Calculated properties

| formula | symmetry | system | method | result | experimental value |
|---|---|---|---|---|---|
| alpha-nickel(II) molybdate | C2/m | - | r2SCAN | maximum local magnetic moment 1.62 μ_B; magnetic polarization J 0.00 T; lowest energy among non-FM spin configurations, referenced to FM -1 meV per magnetic atom | ordered moment 1.62 μB (for Ni, 1.5 K, neutron powder diffraction) |
| Ru2VIn | P4/mmm | (001)-oriented surface | r2SCAN | specific surface energy 1.92 J/m2 | - |
| antiperovskite Ca3SnO | Pm-3m | - | HSE06 | calculated Eg^dir 0.38 eV; calculated E_gap with SO coupling 0.24 eV; mass density 3.76 g/cm^3; ΔE vs. competing phases -49 meV per atom | - |
| AgCd2InS4 | Pmn21 | - | r2SCAN | formation energy -0.69 eV per atom | - |
| VSe5 | P-1 | - | r²SCAN+rVV10 | formation energy -0.39 eV per atom | - |
| MgHgO2 | R-3m | - | HSE06 | calculated VBM–CBM gap 3.21 eV | - |
| BaGeN2 | Cmce | - | r2SCAN | formation energy -0.69 eV per atom | - |
| PdGa26As27 | F-43m | - | r2SCAN | bulk modulus B 72 GPa | - |
| Ca3Ga3Al2 | Cmcm | - | r2SCAN | G-modulus 38 GPa; modulus of elasticity 92 GPa | - |
| HfZr2N4 | Pnma | neutral N vacancy defect, nitrogen-rich environment | r2SCAN | formation energy 1.29 eV | - |
| Sr8Cr7O28(SeO4) | P1 | (011) surface, no spin | r2SCAN | specific surface energy 0.39 J/m2 | - |
| Ni3TeSe | R3 | - | r²SCAN+rVV10 | bulk modulus B 113 GPa | - |